r2SCAN meta-GGA run on Ga6Ge5 (R-3c) finished: germanium 4p occupation number per atom = 2.8, centre of gravity of the occupied Ge 4p states with respect to the Fermi energy = -3.13 eV
r2SCAN meta-GGA run on Sc3OsO (Cmcm) finished: σ_abs/V for a small spherical nanoparticle in water at λ = 400–700 nm = 12 μm²/μm³, σ_abs/V for a small spherical nanoparticle in water at λ = 700–1350 nm = 5.5 μm²/μm³
r2SCAN meta-GGA run on AuC2InZr4 (P-6m2) finished: average Bader volume per Zr atom = 14.0 Å3, average Bader volume per Au atom = 26.7 Å3, average Bader volume per In atom = 29.1 Å3, average Bader volume per C atom = 14.9 Å3
HSE06 hybrid DFT run on F6MgNiTl2 (Fm-3m) finished: calculated band gap Eg = 4.7 eV
r²SCAN+rVV10 run on ScTeZn (R-3m) finished: reflectance at 450 nm = 35 %, reflectance at 550 nm = 33 %, reflectance at 633 nm = 35 %, reflectance at 650 nm = 35 %
r²SCAN+U+rVV10 run on Br6H2Mo (P-1) finished: magnetization = 0.10 T
r2SCAN meta-GGA run on Y2VB6 (P6/mmm) finished: shortest B–B bond length = 1.75 angstrom, NN V–B separation = 2.52 angstrom, NN Y–B separation = 2.62 angstrom
r2SCAN meta-GGA run on InMg2Pt2 (P4/mbm) finished: N(EF) with SOC = 0.25 per eV per atom
HSE06 hybrid DFT run on LaGaZrO5 (C2/c) finished: calculated band gap Eg = 5.9 eV
r2SCAN meta-GGA run on CaSi (Pnma) finished: volume per atom = 24 Å³/atom [lab value: CaSi (Cmcm): volume 24.22 Å³/atom (diffraction)]
r2SCAN meta-GGA run on Ag4Zr (I4/m) finished: electronic density of states at the Fermi level N(EF) = 0.37 per eV per atom
r2SCAN meta-GGA run on Ir2Si2Sm3 (Cmcm) finished: PDOS(EF) of samarium 5d orbitals per eV per atom of Sm = 0.54, PDOS(EF) of iridium 5d orbitals per eV per atom of Ir = 0.26, PDOS(EF) of silicon 3p orbitals per eV per atom of Si = 0.21
r²SCAN shifted to the HSE06 gap run on RaSr2O3 (P-3m1) finished: direct absorption onset at α = 1 μm⁻¹ = 4.04 eV, calculated excess of the optical onset over the energy gap = 0.04 eV, direct absorption onset at α = 10 μm⁻¹ = 5.00 eV, α_dir(589 nm) = 0.00 per μm, theoretical maximum power conversion efficiency of a 0.5 μm thick solar cell from direct absorption = 0.0 %
r²SCAN+U run on CaMn6SiO12 (I41/acd) finished: NN Si–O separation = 1.62 angstrom, NN Mn–O separation = 1.88 angstrom, NN Ca–O separation = 2.29 angstrom
r²SCAN+rVV10 run on PaPuSe4 (P4/mmm) finished: PDOS(EF) of protactinium 6d orbitals per eV per atom of Pa = 0.010, PDOS(EF) of protactinium 5f orbitals per eV per atom of Pa = 0.43, PDOS(EF) of plutonium 6d orbitals per eV per atom of Pu = 0.024, PDOS(EF) of plutonium 5f orbitals per eV per atom of Pu = 0.15, PDOS(EF) of selenium 4p orbitals per eV per atom of Se = 0.009
r2SCAN meta-GGA run on AgCu3V4O12 (Im-3) finished: imaginary part of the dielectric constant due to interband transitions at 3 eV = 5.9, imaginary part of the dielectric constant due to interband transitions at 5 eV = 6.0